Simulation summary

- hafnium molybdenum nitride (HfMo₃N₄) (space group #12), -3% uniaxial strain along [001]: vdW-DF-cx calculated electronic band gap 0.00 eV
- NaTlMnH6 (space group F-43m): DFT (PBEsol) (remark: not the ground state; without LO-TO splitting) ω_max(Γ) 1672 1/cm
- cobalt nickel silicide (CoNiSi₂) (space group #4), +3.6% biaxial strain in the (010) plane: r2SCAN meta-GGA maximum first-shell bond length around nickel 2.838 Å, relative change in the (010) interplanar spacing -2.776 %
- TlGaF6 (space group R-3): SevenNet-0 (machine-learned potential) C44 34.20 GPa, Voigt-Reuss-Hill Poisson ratio ν_VRH 0.170, longitudinal sound velocity vl (polycrystalline) 3.140 km s⁻¹, transverse sound velocity vt of the polycrystalline aggregate 1.981 km s⁻¹, Debye temperature (elastic) 264.8 K
- ordered Mg₀.₅Zn₀.₅Se (space group #160): DFT-LDA hole effective mass mh* harmonically averaged over directions 0.332 m_e
- titanium indium nitride (Ti₂InN) (space group #160): r2SCAN meta-GGA electronic density of states near the Fermi level (within about 0.2 eV) 0.551 states/eV per atom, mean Fermi speed 2.902 10⁵ m/s
- titanium vanadium sulfide (TiVS₂) (space group #149): DFT-LDA electronic density of states near the Fermi level (within about 0.4 eV) 0.757 states/eV per atom
- Ag₃C₆CdKN₆ (space group #149), +1.5% biaxial strain in the (0001) plane: DFT (PBEsol) hole effective mass mh* harmonically averaged over directions 0.870 m_e, energy relative to the unstrained structure 0.094 meV atom⁻¹, ⟨σ∥⟩ (tension positive) 0.160 GPa
- TiMo3 (space group Fm-3m), +2% biaxial strain in the (111) plane: r2SCAN meta-GGA average volume per atom 15.9 Å3/atom
- As₄Ga₃In₃P₂ (space group #156): r2SCAN meta-GGA E_f -0.39 eV atom⁻¹
- ordered NbReSe₂.₅Te₁.₅ (space group #156), on the lattice of Pt2Re2Se5Te3: rev-vdW-DF2 average nearest-neighbor distance ⟨dNN⟩ 2.628 Å, mean bond length between the Nb site and its 6 nearest neighbours 2.657 Å
- disilicon tritelluride (space group #162): LDA (VWN) electronic density of states near the Fermi level (within about 0.2 eV) 0.374 states/eV per atom
- CoSnH6 (space group R-3): N12 E_f 0.35 eV atom⁻¹
- baddeleyite-type titania, on the lattice of VO2: HSE06 hybrid DFT calculated minimum direct energy gap 3.672 eV; vs experiment: unstrained TiO2 (anatase, I41/amd): smallest direct gap 3.5 eV
- ordered Zr₀.₅Ti₀.₅Co (space group #225), -2.4% biaxial strain in the (111) plane: DFT-LDA calculated electronic band gap 0.00 eV
- Ru-In compound RuIn₃ (space group #136), +3% biaxial strain in the (110) plane, other dimensions held: r2SCAN meta-GGA (remark: doubtful: two programs disagree under PBEsol) energy relative to the unstrained structure 24.94 meV atom⁻¹
- MgTiO3 (space group Cmcm), on the lattice of MgSiO3: r2SCAN meta-GGA bulk modulus B 382 GPa; vs experiment: MgTiO3 (R-3): bulk modulus 161 GPa (single crystal, high-pressure single-crystal X-ray diffraction)
- C₃Ge₄Si₆Sn (space group #160): r2SCAN meta-GGA E_f 0.33 eV atom⁻¹
- Ti-Co compound Ti₇Co (space group #200): N12-SX electronic density of states near the Fermi level (within about 0.2 eV) 1.022 states/eV per atom
- ordered Hf₀.₇₅Zr₀.₂₅Sb₀.₅As₀.₅ (space group #164), P-3m1 order with 5% unlike pairs: r2SCAN meta-GGA average volume per atom 21.8 Å3/atom
- MnAuPd (space group I4mm): DFT (PBEsol) (remark: not the ground state) E_f -0.12 eV atom⁻¹
- B₂La₂N₂PdRh (space group #5): r2SCAN+D3(BJ)-ATM E_f -1.22 eV atom⁻¹
- W-Mo-Ni compound WMo₂Ni (space group #123): EAM (force field) bulk modulus B 122 GPa
- Ta2MoO8 (space group Cmm2): DFT (PBEsol) average volume per atom 13.8 Å3/atom
- Au-Pb-Bi compound AuPbBi (space group #156): r2SCAN meta-GGA electronic density of states near the Fermi level (within about 0.2 eV) 0.415 states/eV per atom, mean Fermi speed 8.966 10⁵ m/s
- ordered Ti₂Ru₃BiSb₀.₅As₀.₅ (space group #8), -3% biaxial strain in the (001) plane: r2SCAN meta-GGA unit-cell parameter a 13.87 Å, unit-cell parameter b 4.278 Å, lattice constant c 7.851 Å, crystallographic density Dx 10.22 g/cm³, average nearest-neighbor distance ⟨dNN⟩ 2.528 Å, minimum first-shell coordination distance d_min of Sb 2.544 Å
- ordered Ta₀.₂₅Nb₀.₇₅S₂ (space group #44), at 1.5 GPa: SCAN+rVV10 electronic density of states near the Fermi level (within about 0.4 eV) 0.647 states/eV per atom
- TaW4Ru4 (space group I4/mmm): HSE06 hybrid DFT E_f 0.04 eV atom⁻¹
- Ba₃MnO₆Sb₂ (space group #164): r2SCAN+rVV10 net magnetic moment μ 0.37 μ_B/atom
- LuAgS2 (space group I41md): DFT (PBEsol) hole effective mass mh* harmonically averaged over directions 0.537 m_e
- alpha-titanium aluminum carbide 312, -2% biaxial strain in the (11-20) plane: r2SCAN+D3(BJ) electronic density of states near the Fermi level (within about 0.4 eV) 0.284 states/eV per atom, energy relative to the unstrained structure 13.03 meV atom⁻¹, ⟨σ∥⟩ (tension positive) -8.625 GPa
- Co-Rh-Ni-Cu compound CoRh₄Ni₂Cu (space group #99): DFT (PBEsol) C13 196.6 GPa, C33 308.0 GPa, C44 153.7 GPa, maximum spin magnetic moment on a single atom 1.427 μB, Voigt-Reuss-Hill Poisson ratio ν_VRH 0.299, longitudinal sound velocity vl (polycrystalline) 5.928 km s⁻¹